Simulation summary

Ba2NiWO6 [Fm-3m], pH: 7 by a Pourbaix diagram (r2SCAN+U, with tabulated energies of ions and oxides) => Gibbs free energy relative to the stable Pourbaix phases at 1.23 V and pH 7 0.18 eV per atom, proportion of atoms other than O and H forming aqueous or gaseous species at 1.23 V and pH 7 100 %, Pilling–Bedworth ratio for the O-containing solids formed at pH 7 and 1.23 V 0.0
Bi7O12 [R-3] by DFT (r2SCAN) => ΔHf -1.16 eV per atom
monoclinic Br4NbO4Re [C2] by r2SCAN+rVV10 => cell volume per atom 22.5 A^3/atom
BiRhSe [P213] by hybrid DFT (HSE06) => calculated energy gap 0.70 eV
Li3N [Fm-3m] by DFT (r2SCAN) => density ρ 1.89 g/cm³, signed distance to the hull of all other phases (positive above) 143 meV/atom; vs lab value: Li3N (hexagonal, P6/mmm): density = 1.27 g/cm³ (298 K)
LaBiO2Te [Cmcm] by r2SCAN+rVV10 => ΔHf -2.18 eV per atom
hexagonal manganese niobium sulfide (MnNb3S6) [P6322] by DFT-PBE => cell volume per atom 18.2 A^3/atom
rhombohedral sodium lutetium sulfide (NaLuS2) [R-3m], compare: mixture by DFT (LDA) => V0 (LDA) 20.26 A^3/atom, LDA-calculated formation enthalpy ΔHf at 0 K -1.897 eV per atom; vs lab value: volume = 21.49 Å³/atom (293 K, diffraction)